Zn2GaO2N (space group R3m), (11-20) surface by r²SCAN => surface energy σ 1.45 J m⁻²
cubic V₆IrSi (space group #210) by r²SCAN => K_0 231 GPa
monoclinic SbAs₃O₆ (space group #7), (100) surface plane by r²SCAN => surface energy σ 0.45 J m⁻²
orthorhombic DyScS₃ (space group #62) by r2SCANh => total (electronic + ionic) dielectric constant 19.1
monoclinic BaCr₅S₈ (space group #12) by r²SCAN => TDDFT absorption depth at 30.4 nm 90.6 nm, TDDFT absorption depth at 58.4 nm 8.6 nm, reflectivity at 30.4 nm (TDDFT) 0.24 %, reflectivity at 58.4 nm (TDDFT) 22.3 %
Be3TeSe2 (space group Cmc21), (110) surface by r2SCAN+rVV10 => VBM depth below vacuum 6.08 eV
orthorhombic LaMg₂NbN₄ (space group #62) by DD-RSH-CAM with spin-orbit coupling => theoretical band gap E_g 3.60 eV
orthorhombic CuGe (space group #63) by r²SCAN => formation enthalpy 0.20 eV/atom
tetragonal Sr₂NbVO₆ (space group #87) by r2SCAN+U => mean atomic volume 12.4 Å³/atom
tetragonal CuAl₃As₂Te₂ (space group #115) by r²SCAN => shear modulus μ 34 GPa, E-modulus 88 GPa
trigonal Sc₃SiTe₂ (space group #164) by r²SCAN => formation enthalpy -1.16 eV/atom
monoclinic Fr₂GeO₃ (space group #12), (110) surface plane by r²SCAN => surface energy σ 0.23 J m⁻²
trigonal Cd₂SnGe₂Te₃Se₂ (space group #156) by r2SCANh => formation enthalpy -0.35 eV/atom
triclinic Li₅Ti₄TaNb₄SiO₂₅ (space group #1), spin polarization neglected by r²SCAN => mean atomic volume 11.8 Å³/atom
cubic ZnIr₂Se₄ (space group #227), temperature: 600, bands: hse06, carriers: electrons, doping: 19 by perturbation theory (r2SCAN) => high-frequency dielectric constant used as input to AMSET 12.4
rhombohedral Ba₆IrAu (space group #146) by r²SCAN => shear modulus μ 5 GPa, E-modulus 13 GPa
orthorhombic WPt (space group #51), (100) surface plane by r²SCAN => work function φ 5.28 eV
orthorhombic trifluorosulfonium tetrafluoroborate (space group #36) by HSE06+D3 => mean atomic volume 15.8 Å³/atom; vs experiment: (SF3)(BF4) (Pnma): volume 13.77 Å³/atom (diffraction)
rhombohedral Mo₃P₂Te₂ (space group #160) by r2SCAN+D4 => net spin moment 0.00 μB/atom
Ti2WB2C2 (space group R-3m) by anisotropic Eliashberg theory in r2SCAN => anisotropic Migdal–Eliashberg critical temperature T_c calculated with r²SCAN 2.4 K
triclinic GePO₃N (space group #1) by r²SCAN => formation enthalpy -1.54 eV/atom
SrCuBSe3 (space group P63/m) by HSE06 => theoretical band gap E_g 2.83 eV
ZnGa3Al3 (space group R3) by r²SCAN => shear modulus μ 11 GPa, E-modulus 32 GPa
Bi3Mg2Ta3O14 (space group P1) by r²SCAN => net spin moment 0.00 μB/atom